First-principles data

According to HSE06, ordered LaP0.8As0.2 in Immm (remark: doubtful: the gap is so narrow that the bands may be crossed or inverted) has a calculated electronic band gap of 0.11 eV.
According to LDA, BiSb3S6 in P2_1/m has a calculated electronic band gap of 0.46 eV.
At the TASK level, AlAuS2 (11-20) in R-3m (12.3 Å thick film) shows a calculated electronic band gap of 2.95 eV.
At the HSE06 level, ordered Hf0.2Ti0.8C (1 1 0) in I4/mmm (8.7 Å thick film) shows a calculated electronic band gap of 0.00 eV.
According to HSE06+D3(BJ), a sheet of Bi3S4 in R-3m (1 layer) has a calculated electronic band gap of 0.00 eV.
According to r2SCAN, Ni4NbP2 (0 0 1) in P4_2/mnm (8.8 Å thick film) has a calculated electronic band gap of 0.00 eV.
According to LDA, Li2RbSbBr6 in R-3 has a calculated electronic band gap of 2.82 eV.
According to HSE06, a film, in (0001) orientation, of PdCo (~8 Å thick ({111} of the parent cubic lattice), outermost Pd replaced by Pt) has a calculated electronic band gap of 0.00 eV.
At the HSE06 level, Ni6Sc2B (1 1 1) in Fm-3m (4.3 Å thick film) shows a calculated electronic band gap of 0.00 eV.
At the HSE06 level, BaCaMg4Au6 in I4/mmm shows a calculated electronic band gap of 0.00 eV.
At the HSE06 level, the (100) surface of TiBi4 in P4/mcc (13.9 Å film) shows a calculated electronic band gap of 0.00 eV.
As measured, bulk MnS2 (Pa-3) has a band gap of 2.0 eV (approximate value quoted from Zhou et al.). At the rev-vdW-DF2 level, a nanosheet of manganese disulfide (MnS2) in R-3m (3 ML) shows a calculated electronic band gap of 0.00 eV.
According to optB88-vdW, AgScCa2Te4 in P2/m has a calculated electronic band gap of 0.22 eV.
Experimentally, HgS (P3121) has a band gap of 2.0 eV (red form). At the r²SCAN+rVV10 level, rocksalt mercury sulfide shows a calculated electronic band gap of 0.00 eV.
At the r2SCAN level, the (001) surface of CrCu8 in I4/mmm (7.3 Å film) shows a calculated electronic band gap of 0.00 eV.
According to r²SCAN+SOC, Ru2CaC2 in I4/mmm has a calculated electronic band gap of 0.00 eV.
At the HSE12 level, the (11-20) surface plane of dipotassium ditelluride (KTe) in P6_3/mmc (5.6 Å thick film) shows a calculated electronic band gap of 2.15 eV.
According to HSE06, Sc6Sb3AsSe2 (0 1 0) in C2/m (5.9 Å thick film) has a calculated electronic band gap of 0.00 eV.
According to HSEsol, the (0 0 1) surface plane of barium orthogermanate (Ba2GeO4) in I4/mmm (19.4 Å thick film) has a calculated electronic band gap of 3.32 eV.
At the HSE06 level, a (110) film of Co2PtAl3 (about 8 Å thick (on the ordered crystal's own axes)) shows a calculated electronic band gap of 0.00 eV.
According to HISS, Mo4Ta5Hf (1 0 1) in P4/mmm (9.5 Å thick film) has a calculated electronic band gap of 0.00 eV.
According to HSE12, a film, in (010) orientation, of SnAg2Ba2 (around 13 Å in thickness, indices relative to the ordered structure's axes, outermost Ag exchanged for Au) has a calculated electronic band gap of 0.00 eV.
According to HSE06, Ga2Ag2Ca (1 0 0) in P4/nmm (4.3 Å thick film) has a calculated electronic band gap of 0.00 eV.
At the HSE06+D3 level, a nanosheet of Mo2TiS3Se3 in Cm (layer number N = 1) shows a calculated electronic band gap of 0.85 eV.
At the HSE06 level, Zn5Au2Ca (1 0 0) in Immm (9.5 Å thick film) shows a calculated electronic band gap of 0.00 eV.
At the r²SCAN+rVV10+SOC level, TaZr2Se6 in R-3 shows a calculated electronic band gap of 0.00 eV.
According to PBEsol, CuSc2S (0 0 1) in Cmcm (11.2 Å thick film) has a calculated electronic band gap of 0.00 eV.
At the PBEsol level, Ni3AuPb6 in C2/m shows a calculated electronic band gap of 0.00 eV.
According to HSE06, the (11-20) surface of KScS2 in R-3m (7.6 Å film) has a calculated electronic band gap of 3.26 eV.
According to HSE06, GaFe4Ti5 (1 0 1) in P4/mmm (8.6 Å thick film) has a calculated electronic band gap of 0.00 eV.
According to HSE06, InY2P (11-20) in R-3m (5.8 Å thick film) has a calculated electronic band gap of 0.00 eV.
At the HISS level, HgCu2SiSe2Te2 in Fmm2 shows a calculated electronic band gap of 1.03 eV.